Computed values

## SrRuSi [P4/nmm]
DFT-r2SCAN results
rigidity modulus: 29 GPa
modulus of elasticity in tension: 67 GPa

## AgGaTe2 (silver gallium telluride) [I-42d]
derived from a search for surface states (r²SCAN+rVV10) results
remark: may differ on a face or cut of like energy
surface band gap as a percentage of the bulk gap at the semi-local level: 100 %

## (31-1)-oriented ordered MgGeAs1.5P0.5 surface [C2]
r²SCAN+rVV10 results
remark: may be polar
surface formation energy: 0.90 J m-2

## SrCaMgSi2O7 [P2_1]
G0W0 with the Bethe-Salpeter equation (from r²SCAN) results
lowest zero-momentum exciton energy E_X (G0W0/BSE): 7.27 eV
calculated binding energy of the exciton associated with the optical gap: 0.89 eV

## Ti3C2N [Immm]
DFT-r2SCAN results
calculated E_gap: 0.00 eV

## (120)-oriented Ni5ZrO4(BO3)2 surface [Pmc2_1]
r²SCAN+U results
surface formation energy: 1.03 J m-2

## (111)-oriented Pd3Cu surface [I4/mmm]
DFT-r2SCAN results
work function φ: 4.92 eV

## (201)-oriented ScPdGa surface [Pnma]
DFT-r2SCAN results
work function φ: 3.70 eV

## SrNd2Se4 [I-42d]
r²SCAN+rVV10 results
density ρ: 6.28 g/cm³
decomposition energy ΔE_d (compound minus competing phases): -2 meV/atom

## (310)-oriented ZnZr8N4 surface [I4/m]
RPBE results
O adsorption energy (RPBE): -2.777 eV

## (201)-oriented BaAs2P surface [C2/m]
DFT-r2SCAN results
surface formation energy: 0.53 J m-2

## Hf2N [Pnnm], no spin
r²SCAN+rVV10 results
V/N: 15.2 Å^3/atom

## Sr3B2S6 [C2/c]
PBEsol ΔSCF, scaled to measurement results
estimated E_abs (Ce³⁺, lowest 4f→5d): 2.81 eV

## NaCeMo2O8 (sodium cerium molybdate) [I-4]
r²SCAN+U results
ΔE_f: -2.52 eV atom⁻¹

## PdPt4 [I4/m], (231) surface
DFT-r2SCAN results
surface formation energy: 1.83 J m-2

## BiAs3Te6 [R3m]
HSE06+D3 results
net spin moment: 0.00 μB/atom